Computed values

Y2Fe2O3S3 (P-4m2); PW91; net spin moment: 0.47 μB/atom
Ge1 Pb1 S2 Se2, 2D sheet, in the SnGeS2Se2 lattice; GGA-PBEsol; D(E) averaged from about 0.2 eV below to about 0.2 eV above EF: 0.331 states/eV per atom
orthorhombic Ca1 Cd2 (Imma); GGA-PBEsol; D(E) averaged from about 0.2 eV below to about 0.2 eV above EF: 0.614 states/eV per atom; melting point: 955.3 K
vacancy-ordered double perovskite rubidium hexachlorostannate, +1.5% uniaxial deformation along [110]; GGA-PBEsol; calculated band gap: 2.43 eV [experiment: unstrained Rb2SnCl6 (Fm-3m): optical gap = 4.42 eV (powder, diffuse reflectance)]
orthorhombic O6 Pb2 Sn1 Ti1 (Pmm2); GGA-PBE; electron effective mass: 0.82 mₑ
ScBi2GaO6 (R3), on the lattice of ScBi2AlO6; LAK (remark: doubtful); direction-averaged hole mass mh (harmonic mean): 3.882 mₑ
rhombohedral Al4 In1 N5 (R-3m), (0001) biaxial strain, ε = -2.25%; SevenNet-l3i5 (machine-learned potential); strain energy Es: 17.91 meV atom⁻¹; average in-plane stress (tensile positive): -14.25 GPa
trigonal Al1 As1 P1 Tl1 (P3m1); GGA-PBEsol; calculated band gap: 0.00 eV
orthorhombic Mo1 Nb1 Si6 W1 (Fmm2), (001) biaxial strain, ε = -1.2%; GGA-PBE; D(E) averaged from about 0.2 eV below to about 0.2 eV above EF: 0.282 states/eV per atom; strain energy Es: 6.960 meV atom⁻¹; average in-plane stress (tensile positive): -6.647 GPa
tetragonal Ga2 In1 P3 (I-4m2), -2.4% uniaxial deformation along [100]; GGA-PBEsol (remark: doubtful); total (electronic + ionic) dielectric constant: 13.2
tetragonal ZrTiO4 (zirconium titanate) (I-4m2), (001) biaxial strain, ε = +4.5%; WC; strain energy Es: 41.53 meV atom⁻¹; average in-plane stress (tensile positive): 11.53 GPa
rhombohedral C5 Pb1 Si4 (R3m), (0001) biaxial strain, ε = -2.4%; PET-OMat-S (machine-learned potential); softest optical mode frequency at q = 0 (negative if unstable): 67.43 1/cm